{"compound": "ZnMn2S4", "space_group": "Fd-3m, #227", "method": "revPBE", "calculated band gap [eV]": 0.00}
{"compound": "BaSnZr2O6", "space_group": "P4/mmm, #123", "method": "PBEsol", "calculated band gap [eV]": 3.08}
{"compound": "NbWMo2S8", "space_group": "Pmm2, #25", "method": "r2SCAN+rVV10", "calculated band gap [eV]": 0.00}
{"compound": "HfS2", "system": "atomically thin sheet", "method": "HSE06", "calculated band gap [eV]": 2.13}
{"compound": "RuCo", "space_group": "Cmmm, #65", "method": "WC", "calculated band gap [eV]": 0.00}
{"compound": "Sc2YAlN4", "space_group": "Cm, #8", "method": "LDA", "calculated band gap [eV]": 0.25}
{"compound": "γ-AgI", "system": "(001) biaxial strain, ε = +1.5%", "method": "GW (G0W0 from PBE)", "calculated band gap [eV]": 2.30, "expt.": "unstrained AgI (zincblende, F-43m): band gap = 2.8 eV"}
{"compound": "PbSi7", "space_group": "Amm2, #38", "method": "LDA", "calculated band gap [eV]": 0.00}
{"compound": "ordered Sn0.5Ge0.5O2", "space_group": "Cmmm, #65", "method": "GW (G0W0 from PBE)", "calculated band gap [eV]": 2.18}
{"compound": "ordered Zr0.25Ti0.75O2", "space_group": "C222, #21", "system": "(010) biaxial strain, ε = -1.5%", "method": "GFN1-xTB (tight binding)", "calculated band gap [eV]": 1.74}
{"compound": "WSSe", "space_group": "P-6m2, #187", "system": "P-6m2-type order, 5% pairs of dissimilar atoms", "method": "GFN1-xTB (tight binding)", "calculated band gap [eV]": 0.96, "expt.": "WSSe (P3m1): optical gap = 1.89 eV (film, 1 layer, 4 K, reflectance contrast and photoluminescence)"}
{"compound": "Sb2RuCoO6", "space_group": "P4mm, #99", "system": "under 2 GPa", "method": "LDA", "remark": "doubtful: it relaxed to a cell whose proportions differ from the given one's by over 8%", "calculated band gap [eV]": 0.00}
{"compound": "h-BN", "system": "uniaxial strain ∥ [11-20]: +1.6%", "method": "LDA", "calculated band gap [eV]": 3.06, "expt.": "unstrained BN (hexagonal, P63/mmc): band gap = 5.9 eV"}
{"compound": "HfZrO4", "space_group": "P-4m2", "system": "+1.6% biaxial strain in the (001) plane, other dimensions held", "method": "GW (G0W0 from LDA)", "calculated band gap [eV]": 5.74}
{"compound": "CdSnO3", "space_group": "R32, #155", "system": "uniaxial strain ∥ [1-100]: +1.5%", "method": "HSE06@PBE", "calculated band gap [eV]": 2.01, "expt.": "unstrained CdSnO3 (Pnma): optical gap = 3.0 eV (at an unstated temperature)"}
{"compound": "In2Ga2SSe3", "space_group": "P3m1, #156", "method": "RPBE+D3", "calculated band gap [eV]": 0.71}
{"compound": "In3GaSe4", "space_group": "P3m1", "system": "+1.5% uniaxial strain along [1-100]", "method": "HSE06@PBE", "calculated band gap [eV]": 0.84}
{"compound": "WMoCu5Ir", "space_group": "Amm2", "method": "PBEsol", "calculated band gap [eV]": 0.00}
{"compound": "BaBPF10", "space_group": "P-62m, #189", "system": "(0001) biaxial strain, ε = +1%", "method": "PBE", "calculated band gap [eV]": 7.21}
{"compound": "Fe2Si5", "space_group": "P4/mmm", "method": "PBE", "calculated band gap [eV]": 0.00}
{"compound": "MoReSe4", "system": "atomically thin sheet, uniaxial ΔL/L0 = -1.6% along the in-plane direction orthogonal to a shortest lattice vector", "method": "LDA", "calculated band gap [eV]": 0.00}
{"compound": "moissanite-6H (SiC)", "system": "input structure: variant 2 in space group P63mc", "method": "r2SCAN", "calculated band gap [eV]": 2.39, "expt.": "band gap = 2.86 eV (α (mainly 6H), 298 K)"}
{"compound": "RuIrCu6Al8", "space_group": "Cmmm, #65", "system": "uniaxial strain ∥ [100]: +1%", "method": "PBE", "calculated band gap [eV]": 0.00}
{"compound": "Sr2RuSnO6", "space_group": "I4/m, #87", "system": "(100) biaxial strain, ε = +0.5%", "method": "PBE", "remark": "not the ground state", "calculated band gap [eV]": 0.00}